Q: What does GGA-PBEsol give for Co6 Fe1 Pt1 (#65)?
A: The cell volume per atom is 11.2 Å^3/atom.

Q: What does GGA-PBEsol give for La1 P1 Rh2 (#65)?
A: The cell volume per atom is 17.9 Å^3/atom.

Q: What does GGA-PBEsol give for Br5 Ca4 Sb1 (#12)?
A: The cell volume per atom is 32.4 Å^3/atom.

Task: estimate the GGA-PBEsol result for ilmenite-type calcium tin oxide.
Answer: computed minimum vertical band gap 3.345 eV

Q: What does r²SCAN give for Au5 Sn1 (#10)?
A: The cell volume per atom is 18.4 Å^3/atom.
Experimentally, Au5 Sn1 (R32) has a volume of 17.88 Å³/atom (diffraction).

Q: What does HSE06+D3(BJ) give for selenium (#166)?
A: The cell volume per atom is 24.0 Å^3/atom.
In experiments on Se (P21/c), the volume is 30.13 Å³/atom (diffraction).

Task: estimate the optB86b-vdW result for B4 Mn2 Mo1 (#71).
Answer: DOS within ~0.2 eV of EF 0.353 states/eV per atom, electron spin polarization in an energy window around EF -37.21 % and maximum spin magnetic moment on a single atom 1.806 μ_B

Task: estimate the GGA-PBEsol result for beta-Ga2Se3 (Cc).
Answer: harmonic average of the effective mass of holes over crystal directions 0.280 m0

Task: estimate the vdW-DF-cx result for Fe5Hg (Cmmm).
Answer: net magnetization 2.06 Bohr magnetons per atom

Task: estimate the r²SCAN result for La1 Ni1 O2 (#123) (+0.8% [001] uniaxial strain).
Answer: net magnetization 0.23 Bohr magnetons per atom

Task: estimate the PET-OMat-S (machine-learned potential) result for Fe2 Ni1 Rh6 Ti3 (#12).
Answer: ΔEf -0.52 eV/atom

Q: What does PET-MAD-S 1.6 (machine-learned potential) give for Au1 Hf5 (#12)?
A: The cell volume per atom is 21.3 Å^3/atom.